Rb₄MgAs₂ (R3̄m); hybrid DFT (HSE06); theoretical least direct gap 1.09 eV; theoretical band gap with spin-orbit coupling 0.91 eV
CaIn₂I₂Br₂ (C2/m); hybrid DFT (HSE06); theoretical least direct gap 3.50 eV; theoretical band gap with spin-orbit coupling 3.18 eV; theoretical least direct gap with spin-orbit coupling 3.40 eV
LiLaOS (P4/nmm); hybrid DFT (HSE06); theoretical least direct gap 4.17 eV; theoretical band gap with spin-orbit coupling 4.12 eV
γ-BiB₃O₆; hybrid DFT (HSE06); theoretical least direct gap 5.11 eV; theoretical band gap with spin-orbit coupling 4.37 eV; theoretical least direct gap with spin-orbit coupling 4.37 eV [experiment: BiB3O6 (C2): band gap 4.55 eV (single crystal)]
C10H12AgF3N2O2 (P-1); hybrid DFT (HSE06); theoretical least direct gap 3.83 eV; theoretical band gap with spin-orbit coupling 3.78 eV
Pr2USe5 (Pnma); hybrid DFT (HSE06) (remark: 4f levels left out); theoretical least direct gap 1.43 eV
NaInSiS₄ (Cmcm); hybrid DFT (HSE06); theoretical least direct gap 2.74 eV; theoretical band gap with spin-orbit coupling 2.59 eV
InAsSe (Pnma); hybrid DFT (HSE06); theoretical least direct gap 1.27 eV; theoretical band gap with spin-orbit coupling 1.24 eV